First-principles data

GFN1-xTB (tight binding) predicts that Ti3CN2 (No. 71) has a volume of 9 Å³ per atom. DFT-LDA predicts that TaW2ZrSe5S3 (No. 6) has a density of states within about 0.4 eV of the Fermi level of 0.503 states/eV per atom. DFT (PBEsol) gives a neutral N vacancy (next to 1 Ge and 2 Si) in GeSiN2O (Cm) (30-atom cell, from the pure elements) (remark: doubtful) a formation energy of 4.6 eV. PET-OMat-S (machine-learned potential) gives the (11-20) Pb2STe surface (No. 166) (8.9 Å film) a surface energy of 0.2 J/m². PBE+D3(BJ) predicts that a v_{S} (q = 0) center (site 3 of 7) in W2Mo2S7Se (No. 6) (24-atom cell, from the pure elements) has a formation energy of 3.4 eV. DFT (PBEsol) gives a P_{Se} center in a sheet of MoSe2 (molybdenum(IV) selenide) (7.14% P) an ionization potential of 5.3 eV. BLYP predicts that Ti3Nb2Ru5 (P2/m) has a formation energy of -0.6 eV per atom. r2SCAN meta-GGA predicts that V substituting for Ti (site 1 of 3) in Ti3HfCN3 (R3m) (under +4.5% of biaxial strain in the (0001) plane, 1 in 12) (remark: doubtful: it includes the strain energy of another functional's geometry) has a substitution energy of 1.3 eV. DFT (PBEsol) predicts that AlGaN2 (No. 123) has a static dielectric constant of 30. DFT (PBEsol) predicts that an Al_{Ni} center (next to 6 Co, 4 Fe and 2 Ni) in Fe2Co3Ni3 (No. 69) (8.33% Al) has a density of states within about 0.4 eV of the Fermi level of 0.916 states/eV per atom, a spin polarisation near the Fermi level of -43.61 %, a net spin moment of the cell of 45.58 μB and a largest spin moment on one atom of 2.642 μB. DFT (PBE) gives In4AlP2As3 (No. 5) a hole mass (harmonic mean over directions) of 0.118 m_e. PBE+D3 gives the (110) CsKF2 surface (No. 123) (8.8 Å film) an ionization potential of 4.9 eV. DFT (PBEsol) gives the (110) Pb2SSe surface (No. 99) (12.3 Å film) a mean distance to the nearest neighbour of 2.783 Å, a distance between the film's outermost nuclei of 8.952 Å and a shortest distance between two atoms of 2.705 Å. DFT (PBEsol) predicts that the (110) chalcopyrite cadmium germanium diphosphide surface (8.1 Å film) has a calculated smallest direct gap of 1.007 eV. Experimentally, bulk CdGeP2 (I-42d) has a band gap of 1.72 eV. rev-vdW-DF2 predicts that a two-dimensional (2D) nanosheet of alpha-tin(II) selenide (No. 62) (4 layers) has a mean distance to the nearest neighbour of 2.764 Å, a height between the outermost atoms of 20.42 Å and a mean spacing of the layers of 5.824 Å. DFT (PBEsol) gives the (110) surface plane of MgTa2O6 (magnesium ditantalate) (No. 31) (8.9 Å film) an electron affinity of 5.3 eV. DFT (PBE) predicts that a v_{O} (q = 0) center (site 3 of 4) in TaNbO5 (No. 11) (28-atom cell, from the pure elements) has a formation energy of 5.6 eV. DFT (PBE) gives the (10-10) w-boron nitride surface (8.8 Å film) (remark: doubtful: it includes the strain energy of another functional's geometry) a surface energy of 2.0 J/m². PBE+D3(BJ) gives a two-dimensional (2D) nanosheet of InSbSeTe2 (No. 160) (2 layers) (remark: doubtful) an electron affinity of 4.2 eV. DFT (PBE) predicts that the (100) surface of Ru2CuAl (Pmn21) (8.6 Å film) has a density of states within about 0.2 eV of the Fermi level of 0.873 states/eV per atom. PET-OMat-S (machine-learned potential) predicts that In5Al2GaTe8 (C2) has a volume of 33 Å³ per atom. DFT (PBE) predicts that ilmenite-type ZnSnO3 (R-3) has a lattice constant a of 5.367 Å, a lattice constant c of 14.27 Å, a density of 6.495 g/cm³, a mean distance to the nearest neighbour of 2.054 Å and a shortest distance between two atoms of 2.051 Å. In the lab, it shows a = 5.284, c = 14.091 Å (powder, X-ray diffraction). revPBE predicts that an Al_{Mg} center in perovskite potassium trifluoromagnesate (1 in 7) (remark: doubtful: it includes the strain energy of another functional's geometry) has a substitution energy of 3.8 eV. r²SCAN+rVV10 gives a neutral N interstitial in rock-salt ZrN (Fm-3m) (32-atom cell) a density of states within about 0.4 eV of the Fermi level of 0.316 states/eV per atom.